DFT results

cubic palladium monosilicide [P213] by rSCAN → mean density of states in a window of roughly ±0.2 eV centred on E_F 0.294 states/eV per atom
trigonal CoCuSbP [P3m1], +1% (11-20) biaxial strain by RPBE → cell volume per atom 16.6 Å3/atom
VReS2Se2, two-dimensional crystal, at the lattice parameters of MoReS2Se2 by DFT-LDA (remark: doubtful) → conduction band minimum below the vacuum level 4.66 eV
monoclinic ordered W0.5Mo0.5Si2 [P2], -2.4% (001) biaxial strain by HSE06 hybrid DFT → calculated E_g 0.30 eV
tetragonal tantalum arsenide [I41md], -1.5% (110) biaxial strain by PET-OMat-S (machine-learned potential) → cell volume per atom 17.2 Å3/atom
gamma-gallium selenide [R3m], biaxially strained by +2% in the (0001) plane, cell otherwise fixed by PBE+D3 → electron band mass 0.09 m_0 [experiment: unstrained GaSe (phase not stated): electron mass 1.6 m_e (along c, indirect-gap conduction band minimum)]
cubic CdZnSc4O8 [F-43m], at the lattice parameters of CdZnIn4O8 by RPBE → calculated direct gap E_g,dir 2.569 eV
orthorhombic indium(I) chloride [Cmcm] by LDA+SOC → cell volume per atom 25.9 Å3/atom [experiment: InCl (P213): volume 29.56 Å³/atom (diffraction)]